Computed values

At the LAK level, a (100)-oriented film of BaHCl (approximately 9 Å thick, with Pb on the outermost Ba sites) shows a VBM depth below vacuum of 5.2 eV. According to HSE06@PBE, neutral S on the Ga site (S<sub>Ga</sub>) in a sheet of GaS (36 atoms per supercell) (remark: doubtful) has a VBM depth below vacuum of 6.5 eV. At the r2SCAN level, the (11-20) surface plane of InGa<sub>2</sub>SbAs<sub>2</sub> in P3m1, #156 (t<sub>film</sub> = 6.4 Å) shows a VBM depth below vacuum of 5.1 eV. According to PBE, the (100) surface plane of ordered In<sub>0.5</sub>Ga<sub>0.5</sub>N in Pmn2<sub>1</sub>, #31 (t<sub>film</sub> = 8.5 Å) has a VBM depth below vacuum of 5.4 eV. At the HSE06@PBE level, a (100)-oriented film of Al<sub>2</sub>O<sub>3</sub> (approximately 12 Å thick, with In on the outermost Al sites) shows a VBM depth below vacuum of 7.7 eV. According to PBE, the (11-20) surface plane of ordered AlP<sub>0.5</sub>As<sub>0.5</sub> in R3m, #160 (t<sub>film</sub> = 9.9 Å) has a VBM depth below vacuum of 5.5 eV. At the LDA level, the (010) face of Ge3SSeTe in Cm, monoclinic (7.9 Å thick film) shows a VBM depth below vacuum of 5.0 eV. At the r2SCAN level, the (001) surface plane of baddeleyite TiO<sub>2</sub> (t<sub>film</sub> = 7.4 Å) shows a VBM depth below vacuum of 8.1 eV. Experimentally, TiO2 (P42/mnm) has an ionisation energy of 7.57 eV (single crystal, (001) face, UPS work function plus XPS valence-band edge). At the PBE level, the (010) surface plane of ordered GeS<sub>0.5</sub>Te<sub>0.5</sub> in Cm, #8 (t<sub>film</sub> = 6.1 Å) shows a VBM depth below vacuum of 5.0 eV. At the PBEsol level, the (110) surface plane of CsTlClBr in P4mm, #99 (t<sub>film</sub> = 10.3 Å) shows a VBM depth below vacuum of 5.3 eV. At the vdW-DF-cx level, the (100) surface plane of NaZnAs in P4/nmm, #129 (t<sub>film</sub> = 8.2 Å) shows a VBM depth below vacuum of 3.4 eV. According to HSE06, the (110) surface plane of zinc-blende CdO (t<sub>film</sub> = 3.5 Å) has a VBM depth below vacuum of 6.5 eV.